With GFN1-xTB (tight binding), we obtain for γ-Si3N4 (Fd-3m) (+1.6% biaxial strain in the (110) plane, other dimensions held) a m<sub>h</sub>* (harmonic average over directions) of 0.885 m0, a total energy per atom referenced to zero strain of 8.597 meV per atom and an average in-plane stress (tensile positive) of 9.209 GPa.
Calculations on strontium hafnate (Imma) (uniaxially strained by +0.5% along [100]) with DFT-PBEsol yield a total energy per atom referenced to zero strain of 0.215 meV per atom and a longitudinal stress in uniaxial tension (+) or compression (−) of 1.214 GPa.
Calculations on RuNiGeSi (P2<sub>1</sub>/m) with DFT-PBE yield a density of states within about 0.2 eV of the Fermi energy of 0.345 states/eV per atom.
Calculations on Sn<sub>4</sub>C<sub>3</sub>Ge (R3m) (+2.4% equibiaxial strain in (0001)) with r2SCAN+rVV10 yield a density of states within about 0.2 eV of the Fermi energy of 0.093 states/eV per atom and an average in-plane stress (tensile positive) of 4.737 GPa.
Calculations on SnPbSi<sub>14</sub> (P-42m) with PET-OMat-S (machine-learned potential) yield a ΔE<sub>f</sub> of 0.1 eV atom⁻¹.
With B3LYP, we obtain for LiCa<sub>2</sub>BiTi<sub>4</sub>O<sub>12</sub> (I4/mmm) (external pressure of 4 GPa) a calculated energy gap of 3.9 eV.
With r2SCAN+rVV10, we obtain for WRe<sub>3</sub>O<sub>12</sub> (Pmm2) (remark: doubtful: it includes the strain energy of another functional's geometry) a ΔE<sub>f</sub> of -1.8 eV atom⁻¹.
Calculations on Sn3Ge3Si2 (P3m1) with DFT (r2SCAN) (remark: doubtful: it includes the strain energy of another functional's geometry) yield a ΔE<sub>f</sub> of 0.2 eV atom⁻¹.
Calculations on CuAu-ordered InGaSb<sub>2</sub> with DFT-PBEsol yield an average volume per atom of 32 Å^3/atom.
Calculations on Ca<sub>2</sub>IrO<sub>4</sub> (Cmce) with DFT-PBEsol yield a density of states within about 0.4 eV of the Fermi energy of 0.481 states/eV per atom.
Calculations on FePb2TaO6 (Pmna) with PBEsol+U (remark: not the ground state) yield a largest atomic spin magnetic moment of 4.342 Bohr magnetons. In the lab, FePb2TaO6 (alloy, R3m) shows an ordered moment of 3.08 μB (for Fe, 10 K, neutron powder diffraction).
With r2SCAN+D3(BJ), we obtain for In2PAs (P-4m2) a calculated direct gap E<sub>g</sub>,dir of 0.716 eV.